Experiment gives MgO (Fm-3m) a volume of 9.35 Å³/atom (300 K, diffraction). Within PET-MAD-S 1.6 (machine-learned potential), MgO (P3m1) is found to have a cell volume per atom of 11.9 Å^3/atom.